DFT-r2SCAN predicts that AuIn7Nb8F48 (R-3) has a calculated density of 3.68 g cm⁻³, a formation energy with respect to competing phases of 66 meV/atom and a cohesive energy Ec of 4.71 eV per atom.

DFT-r2SCAN gives La₃Ni₃Al (#63) a calculated density of 6.84 g cm⁻³, a formation energy with respect to competing phases of 14 meV/atom, a cohesive energy Ec of 4.56 eV per atom and a DOS at the Fermi level of 0.80 per eV per atom.

DFT-r2SCAN gives LiSn₄Se₅ (#87) a bulk modulus K of 49 GPa.

r2SCAN+rVV10 gives the Cᵢ defect in Nb₂Te₃ (#12) an E_bind (single C interstitial) of -2.03 eV, a volume change on inserting one C atom of 15.6 Å^3 and a Δμ_tot of the cell upon incorporation of a single C atom of 0.00 μ_B.

DFT-r2SCAN predicts that UPd₂Si₂ (#139) has a theoretical energy gap of 0.00 eV. Experiment gives it a band gap of 0 eV (ThCr2Si2 type, a metal, no gap).

DFT-r2SCAN gives sulfur dissolved at low concentration in Co₆AlSi (#123) an E_sol(S) of 0.41 eV, an enthalpy of solution of S at saturation of 1.74 eV and a S-induced volume change per dopant atom of 0.0 Å^3.

G0W0 with spin-orbit coupling predicts that ordered Mg₀.₇₅Zn₀.₂₅Te (#215) has a theoretical energy gap of 3.23 eV.

r2SCAN+rVV10 predicts that NaCl-type samarium monobismuthide (remark: 4f moments left out) has a net magnetization of 0.00 Bohr magnetons per atom.

DFT-r2SCAN predicts that Dy2Pd2Si3 (Cmcm) (remark: 4f levels left out) has a theoretical energy gap of 0.00 eV.

r2SCAN+rVV10 gives rutile hafnium(IV) oxide a calculated density of 9.34 g cm⁻³, a formation energy with respect to competing phases of 54 meV/atom and a cohesive energy Ec of 7.94 eV per atom. As measured, HfO2 (phase not stated) has a density of 10.2 g/cm³ and a cohesive energy of 7.98 eV per atom (atomization enthalpy at 298 K, from measured heats, thermochemical cycle).

DFT-r2SCAN predicts that MgB9N (R-3m) has a shear modulus of 179 GPa and a Young's modulus of 421 GPa.

r2SCAN+rVV10 predicts that AgCuIn₂Sn₂S₈(010) surface (#20) has a surface energy γ of 0.54 J/m^2.

r2SCAN+rVV10 gives bismuth(III) azide (Bi(N₃)₃) (#2) a net magnetization of 0.00 Bohr magnetons per atom.

a Pourbaix diagram (r2SCAN, with tabulated energies of ions and oxides) predicts that Y₄HfN₅ (#87) (pH: 7) has an aqueous decomposition free energy ΔG_pbx at 1.23 V and pH 7 of 3.70 eV per atom, an atomic fraction lost to dissolution or gas evolution at pH 7 and 1.23 V (excluding O and H) of 90 % and a Pilling–Bedworth ratio for the O-containing solids formed at pH 7 and 1.23 V of 0.2.

DFT-r2SCAN gives Na₃VO₃S (#161) a calculated density of 2.62 g cm⁻³, a formation energy with respect to competing phases of -7 meV/atom and a cohesive energy Ec of 4.52 eV per atom.

DFT-HSE06 gives manganous ferrocyanide (Mn₂Fe(CN)₆) (#162) a theoretical energy gap of 4.89 eV.

r2SCAN, against HSE06's band edges gives the La_Zr defect in polar orthorhombic zirconium(IV) oxide an acceptor level position above Ev of 0.87 eV and a trap depth of the deepest defect level, relative to the nearest band edge of 0.87 eV.

the study of a defect (r2SCAN, against HSE06's band edges) gives interstitial Li in Ba2CaO3 (P-3m1) a formation energy of the defect with the Fermi level at mid-gap, under growth conditions that favour it of -1.00 eV and an interstitial formation energy at mid-gap (elemental reference) of -1.25 eV.

DFT-r2SCAN gives Hg3SeS2 (Cc) a formation energy of -0.22 eV per atom.

r2SCAN+rVV10 predicts that Sr₂Sc₂Sn₂O (#139) has a cell volume per atom of 24.9 A^3/atom.

r2SCAN+rVV10 gives CrTiTe₄ (#12) an exfoliation energy excluding the vdW contribution of 5.8 meV Å⁻².

an estimate of Ce³⁺'s light (r2SCAN+U ΔSCF and a learned potential's force constants, scaled to measurement) gives Na₅Gd₄Si₄O₁₆F (#82) an estimated Ce³⁺ 5d→4f emission energy of 3.20 eV.

DFT-r2SCAN gives Bi₂₃TcTe₂₄Se₂₄ (#8) a formation energy of -0.26 eV per atom.

the study of a defect (r2SCAN, against HSE06's band edges) predicts that the Liᵢ defect in Ag₃SbS₄ (#31) has a formation energy of the defect with the Fermi level at mid-gap, under growth conditions that favour it of 0.55 eV and an interstitial formation energy at mid-gap (elemental reference) of -1.83 eV.

DFT-r2SCAN gives FeCo₆(107) surface (#139) an E_vac − EF of 4.88 eV.

r2SCAN+U gives Mg₆NiO₈ (#225) a formation energy of -2.63 eV per atom.

DFT-r2SCAN predicts that Cu₄FeS₄(102) surface (#121) (slab: large) has a DFT-r2SCAN adsorption energy of atomic oxygen of 0.822 eV.

DFT-r2SCAN predicts that Rh₅Ga₆(123) surface (#71) has an E_vac − EF of 4.82 eV.

DFT-r2SCAN predicts that the (110) surface of InGa15N16 (Im-3m) has a surface energy γ of 1.66 J/m^2.

DFT-r2SCAN predicts that SrPd₂Pt₃(213̄0) surface (#191) has an E_vac − EF of 3.93 eV.

DFT-r2SCAN gives Ruddlesden-Popper dibarium stannate (#139) a calculated density of 6.60 g cm⁻³, a formation energy with respect to competing phases of -30 meV/atom and a cohesive energy Ec of 5.28 eV per atom. When Ba2SnO4 (I4/mmm) is measured, the density is 6.4 g/cm³ (nanostructure, experimental, nanocrystalline powder, hydrostatic in toluene).

DFT-r2SCAN gives NbMn2 (P63/mmc) a cell volume per atom of 14.7 A^3/atom.